Crystal & Symmetry & System & experiment & Theory & Remark & Result \\
\hline
Al$_2$Au$_2$Dy(100) surface & P4/nmm, #129 & 4.3 Å film & - & PBEsol+U & - & average DOS within approximately ±0.2 eV of the Fermi level 0.740 states/eV per atom; electron spin polarization in an energy window around E$_{F}$ 12.48 %; maximum atom-resolved spin moment 5.023 μB \\
Nb3V2C2N3 & P3m1 & - & - & DFT (PBEsol) & - & average DOS within approximately ±0.4 eV of the Fermi level 0.517 states/eV per atom \\
BaCu & R-3m & - & - & rev-vdW-DF2 & - & average DOS within approximately ±0.2 eV of the Fermi level 0.635 states/eV per atom; avg. Fermi velocity v$_{F}$ 3.767 10⁵ m/s \\
zircon-type ZrSiO$_{4}$ & - & Sc at the Zr position, 12.5% Sc substitution & undoped ZrSiO4 (body-centred tetragonal, I41/amd): band gap = 6.5 eV (approximate) & DFT (PBEsol) & - & calculated largest energy gap near the Fermi level 4.687 eV; calculated energy gap between occupied and unoccupied states 0.000 eV \\
PtAg$_{5}$ & No. 123 & - & - & HSE06 hybrid DFT & - & calculated band gap 0.00 eV \\
Zr$_{4}$Cu$_{4}$AlGa$_{3}$ & No. 215 & - & - & r2SCAN meta-GGA & - & formation enthalpy -0.43 eV/atom \\
δ′-NbN & P63/mmc & - & - & r2SCAN meta-GGA & - & average DOS within approximately ±0.4 eV of the Fermi level 0.193 states/eV per atom \\
Pd$_{3}$PtNi$_{4}$Sn$_{8}$ & No. 107 & - & - & r2SCAN meta-GGA & doubtful: the cell and its end members may not have kept one structure & mixing enthalpy with respect to P4mm PdNiSn$_{2}$ and P4mm PtNiSn$_{2}$ -0.080 meV per atom \\
Cu$_{9}$Al$_{2}$In & No. 71 & - & - & HSE06 hybrid DFT & doubtful: it includes the strain energy of another functional's geometry & mixing enthalpy with respect to Fm-3m Cu$_{3}$Al and Fm-3m Cu$_{3}$In 2.624 meV per atom \\
HgAsP(11-20) slab & No. 160 & 20.3 Å thick & - & DFT (PBEsol) & - & average nearest-neighbour interatomic distance 2.593 Å; film thickness t from the outermost nuclear positions 19.30 Å; closest atom–atom distance 2.264 Å \\
ScFe$_{2}$SiC & No. 63 & - & - & DFT (PBEsol) & - & average DOS within approximately ±0.4 eV of the Fermi level 0.842 states/eV per atom; G$_{VRH}$ 87.92 GPa; Hill-averaged Young's modulus 230.5 GPa; Poisson's ratio (Hill) 0.311; polycrystalline P-wave velocity 7.613 km/s; transverse wave speed c$_{T}$ in a polycrystalline solid 3.988 km/s \\
CuGaAl(100) slab & No. 129 & 4.1 Å thick & - & DFT (PBEsol) & doubtful & E$_{vac}$ − E$_{F}$ 4.52 eV \\
RbNaPb$_{2}$As$_{2}$(11-20) slab & No. 156 & 6.4 Å thick & - & DFT (PBEsol) & - & valence band maximum below the vacuum level 3.55 eV \\
Ni3Cu & Imm2 & (100) surface, 3.7 Å film & - & DFT (PBEsol) & doubtful & electron spin polarization in an energy window around E$_{F}$ -67.40 % \\
InGa3AlP5 & P1 & neutral Al-on-Ga antisite (site 2 of 3), 40-atom cell & - & HSE06 hybrid DFT & - & calculated largest energy gap near the Fermi level 2.094 eV; calculated energy gap between occupied and unoccupied states 2.094 eV \\
Ca2Pt3Sn & R-3m & - & - & r²SCAN+rVV10 & - & average DOS within approximately ±0.4 eV of the Fermi level 0.419 states/eV per atom \\
Ca3Ni4In4 & I-43m & - & - & PET-OMat-S (machine-learned potential) & - & atomic volume 21.6 Å³ per atom \\
La$_{2}$SbSe(11-20) slab & No. 166 & 8.9 Å thick & - & HSEsol & - & E$_{vac}$ − E$_{F}$ 3.10 eV \\
VSe & No. 63 & - & - & DFT (PBEsol) & - & calculated largest energy gap near the Fermi level 0.227 eV; calculated energy gap between occupied and unoccupied states 0.227 eV \\
Nb$_{2}$PtRh$_{5}$ & No. 123 & long dopant–dopant distance & - & r2SCAN meta-GGA & doubtful: the average over energy may be far from the value at the Fermi level itself, and can even change the other way & average DOS within approximately ±0.4 eV of the Fermi level 0.571 states/eV per atom \\
Li$_{2}$WO$_{4}$-IV & - & - & volume = 10.36 Å³/atom (diffraction) & r2SCAN meta-GGA & - & atomic volume 10.3 Å³ per atom \\
CrAs2 & Pnn2 & S substituting for As, 1 in 24 & - & r2SCAN meta-GGA & - & substitutional energy -0.74 eV \\
SC16 GaAs & Pa-3 & Cu substituting for Ga, 1 in 32 & - & r2SCAN meta-GGA & - & lattice constant a 6.944 Å; average of the 4 shortest interatomic distances from the doping site 2.410 Å; change in average atomic volume -0.769 % \\
YTlSeTe & No. 187 & - & - & HSEsol & - & calculated E$_{g}$^dir 2.438 eV; orientationally averaged effective hole mass (harmonic average) 0.241 m₀ \\